## ordered Fe3Ga0.2Al0.8 (space group P4/mmm), Os substituting for Fe (site 3 of 6), Os doping level: 6.67%
r²SCAN results
remark: doubtful
c: 18.46 Å

## GaSc3CN (space group P-3m1), Ge substituting for Ga, 1 in every 6 substituted
r²SCAN results
remark: doubtful: the k-mesh, or the interpolation on it, may be too coarse
c: 19.72 Å
relative change in mean atomic volume: -0.263 %

## CuSbF6 (space group P-31c), Cd substituting for Cu, 1 in every 6 substituted
r²SCAN results
c: 9.818 Å
mean dopant–neighbour distance over the 6 closest atoms: 2.228 Å
relative change in mean atomic volume: 2.046 %

## barium titanium oxide BaTi4O6 (space group P4/mmm), Bi substituting for Ti (4-fold site), 1 in every 12 substituted
r²SCAN results
c: 8.246 Å
mean dopant–neighbour distance over the 4 closest atoms: 2.375 Å
relative change in mean atomic volume: 3.601 %

## ordered Ag3In0.5Al0.5 (space group P4/mmm), Pt substituting for Ag (next to 8 Ag, 2 Al and 2 In), 1 in every 24 substituted
r²SCAN results
c: 8.134 Å
mean dopant–neighbour distance over the 12 closest atoms: 2.885 Å
relative change in mean atomic volume: -0.399 %

## rubidium gold oxide Rb7Au5O2 (space group Immm)
GGA-PBEsol results
c: 16.54 Å
experimental value: a = 5.685, b = 9.328, c = 16.647 Å (diffraction, on the paper's own axes)

## palladium thallium fluoride PdTl2F6 (space group P-3m1)
HSE results
remark: doubtful: two programs disagree under PBEsol
c: 4.988 Å

## titanium niobium carbide TiNbC (space group R3m), Si substituting for C (site 2 of 2), 1 in every 8 substituted
r²SCAN results
c: 15.30 Å
mean dopant–neighbour distance over the 6 closest atoms: 2.379 Å
relative change in mean atomic volume: 4.095 %